Simulation summary

At the r²SCAN level, L10 VPt shows a magnetic moment of 0.00 Bohr magnetons per atom.
At the r²SCAN level, ScTiN2 [R-3m] shows an enthalpy of formation of -2.06 eV per atom.
According to derived from spin-polarised G0W0@HSE06, Ag2CuSO3F4 [P1] (start: HSE06) has a one-shot GW bandgap correction ΔEg on top of HSE06 of 1.76 eV.
According to r²SCAN+rVV10, monoclinic MnCrTe2 [P2/c] has a volume per atom of 23.9 Å^3/atom.
According to r²SCAN+rVV10, rhombohedral HgCdO2 [R-3m] has a volume per atom of 16.1 Å^3/atom. As measured, HgCdO2 (C2/m) has a volume of 15.04 Å³/atom (diffraction).
According to a fit to the RPA's screening (on r²SCAN's bands), cubic MgSe [I-43m] has an inverse screening length μ of 1.06 Å⁻¹.
At the r²SCAN+D4 level, MoS2 [P63/mmc] shows a volume per atom of 19.8 Å^3/atom. Experiment gives MoS2 (P63/mmc) a volume of 17.86 Å³/atom (diffraction).
At the r²SCAN level, tetragonal MnNi2 [I4/mmm] shows a volume per atom of 11.3 Å^3/atom.
At the r²SCAN level, MnPd4Pt4 [I4/mmm] shows a magnetic moment of 0.72 Bohr magnetons per atom.
At the G0W0@HSE06 with spin-orbit coupling level, monoclinic NaCd4BiAs4 [P2/m] (start: HSE06) shows a classification margin from one-shot GW of 0.19 eV, a signed inversion gap at the G0W0 level (negative when bands are inverted) of 0.19 eV and a persistent inversion energy in the single-shot GW approximation of 0.19 eV.
At the r²SCAN level, monoclinic Li2Hf2IrPtAlSn [Cc] shows a density of 11.68 g/cm^3, a ΔE vs. competing phases of -2 meV atom⁻¹ and a crystal binding energy relative to isolated atoms of 5.34 eV per atom.
According to r²SCAN+U+rVV10, FeWCl6 [Pmma] has a shear modulus of elasticity of 7 GPa and a tensile modulus of 18 GPa.
At the r²SCAN level, Sr3ScInSb4 [Pnnm] shows a volume per atom of 33.5 Å^3/atom.
At the r²SCAN level, the (100) facet of orthorhombic Y3MnFe2C6 [Amm2] shows a workfunction of 2.43 eV.
According to r²SCAN+U, TiV2O4 [Fd-3m] has a largest site-resolved magnetic moment of 2.13 μ_B, a μ_0M_s of 0.00 T and an E(lowest non-FM order) − E(FM) of -210 meV per magnetic atom.
At the r²SCAN+U level, Na2Ti8RuVO22 [P1] shows an enthalpy of formation of -2.78 eV per atom.